r²SCAN predicts that SnCoRh<sub>2</sub> (I4/mmm) (remark: without LO-TO splitting) has a top optical phonon of 210 cm-1.
r²SCAN gives double perovskite WCaBa<sub>2</sub>O<sub>6</sub> (Fm-3m) (remark: has imaginary modes; without LO-TO splitting) a top optical phonon of 840 cm-1. Measurements on it find a highest zone-centre phonon of 838 cm⁻¹ (powder, Raman).
r²SCAN predicts that CrLa<sub>2</sub>BaN<sub>4</sub> (Cmcm) (remark: has imaginary modes; without LO-TO splitting) has a top optical phonon of 684 cm-1.
r2SCAN+U predicts that tavorite LiFePO<sub>5</sub>H (remark: without LO-TO splitting) has a top optical phonon of 3471 cm-1. As measured, it has a highest zone-centre phonon of 3270 cm⁻¹ (powder, FTIR absorption in a KBr pellet).
r2SCAN+rVV10 gives Sn<sub>2</sub>MgSe<sub>4</sub> (C2/m) (remark: without LO-TO splitting) a top optical phonon of 221 cm-1.
r²SCAN predicts that RhScSi<sub>2</sub> (Pnma) (remark: without LO-TO splitting) has a top optical phonon of 419 cm-1.
r²SCAN gives Pd5GaAs (P4/mmm) (remark: has imaginary modes; without LO-TO splitting) a top optical phonon of 241 cm-1.
r2SCAN+rVV10 gives HgMgSe<sub>2</sub> (P3m1) (remark: without LO-TO splitting) a top optical phonon of 276 cm-1.